First-principles data

- Co3Ni2Si10 (C2/m), neutral Si vacancy (site 2 of 5), 45-atom cell: PBEsol density of states within about 0.4 eV of the Fermi level 0.261 states/eV per atom
- Hf$_2$TiNbN$_4$ (Pmn2$_1$): r2SCAN+rVV10 density of states within about 0.4 eV of the Fermi level 0.339 states/eV per atom
- AlRu (R$\bar{3}$m): revPBE density of states within about 0.4 eV of the Fermi level 0.757 states/eV per atom
- Zr$_4$Ti$_4$N$_5$ (P$\bar{4}$m2), C-for-N substitution (C$_{N}$) (next to 2 Ti and 4 Zr), x_C = 20%: LDA density of states within about 0.4 eV of the Fermi level 0.591 states/eV per atom
- InBAsBi (R3m): PW91 density of states within about 0.4 eV of the Fermi level 0.072 states/eV per atom
- Hf$_3$Si$_2$ (P4/mbm): r²SCAN density of states within about 0.4 eV of the Fermi level 0.617 states/eV per atom
- NbSSe (P$\bar{6}$m2): GFN1-xTB (tight binding) density of states within about 0.4 eV of the Fermi level 1.070 states/eV per atom
- Au3CuSn4 (P2/m), Ga substituting for Au (site 1 of 3), 8.33% Ga: WC (remark: doubtful: the k-mesh, or the interpolation on it, may be too coarse) density of states within about 0.4 eV of the Fermi level 0.357 states/eV per atom
- KLaFeTaO6 (P4mm), neutral O vacancy (site 4 of 4), 30-atom cell: PBEsol (remark: not the ground state) density of states within about 0.4 eV of the Fermi level 0.273 states/eV per atom, spin polarisation near the Fermi level -58.39 %, net spin moment of the cell 10.78 μB, largest spin moment on one atom 3.281 μB
- Al (I4/mmm): PBEsol density of states within about 0.4 eV of the Fermi level 0.397 states/eV per atom, highest zone-centre vibration of the computed cell 320.7 cm⁻¹, Drude plasma energy (mean over directions) 12.39 eV, Drude plasma energy (in the basal plane) 12.34 eV, Drude plasma energy (along c) 12.50 eV, resistivity times mean free path, ρλ (mean over directions) 5.075 10⁻¹⁶ Ω m² [measured: Al (Fm-3m): plasma energy 15.1 eV (Drude plasma energy), plasma energy 15 eV, plasma energy 14.9 eV, product of resistivity and mean free path 7.6 10⁻¹⁶ Ω m² (single crystal, by Fuchs' model, residual resistivity against thickness)]
- CsCl-type CaTl: r²SCAN density of states within about 0.4 eV of the Fermi level 0.458 states/eV per atom
- Pt (Cmcm): r²SCAN density of states within about 0.4 eV of the Fermi level 1.483 states/eV per atom